Simulation summary

Task: estimate the r2SCAN+rVV10 result for MoWSe2S2 (P-6m2).
Answer: calculated SOC-corrected minimum direct gap 0.43 eV
In experiments on MoWSe2S2 (alloy, P63/mmc), the optical gap is 1.74 eV (nanostructure, UV-Vis absorbance).

Task: estimate the r2SCAN result for ZrRaN2 (P4/nmm).
Answer: calculated SOC-corrected minimum direct gap 1.32 eV

Task: estimate the r2SCAN+rVV10 result for Se2IBr (C2/c).
Answer: calculated SOC-corrected minimum direct gap 0.81 eV

Q: What does r2SCAN give for Li8Sb2Po (Immm)?
A: The calculated SOC-corrected minimum direct gap is 1.30 eV.

Task: estimate the r2SCAN+rVV10 result for Tl2HfCl6 (Fm-3m).
Answer: calculated SOC-corrected minimum direct gap 4.26 eV

Q: What does r2SCAN+rVV10 give for LaCaAsTe (R3m)?
A: The calculated SOC-corrected minimum direct gap is 1.53 eV.

Q: What does r2SCAN give for CdTaSbO6 (P-31c)?
A: The calculated SOC-corrected minimum direct gap is 3.47 eV.

Q: What does r2SCAN give for Ca2BiTaO6 (Cmc21)?
A: The calculated SOC-corrected minimum direct gap is 3.27 eV.

Q: What does r2SCAN give for Ca2O2H2IBr (Cm)?
A: The calculated SOC-corrected minimum direct gap is 4.33 eV.

Q: What does r2SCAN give for HfCe2Ca3N6 (C2/m)?
A: The calculated SOC-corrected minimum direct gap is 1.58 eV.

Task: estimate the r2SCAN+rVV10 result for K5Na3I8 (R-3m).
Answer: calculated SOC-corrected minimum direct gap 4.10 eV

Task: estimate the r2SCAN+rVV10 result for montroydite (HgO) (Pnma).
Answer: calculated SOC-corrected minimum direct gap 1.86 eV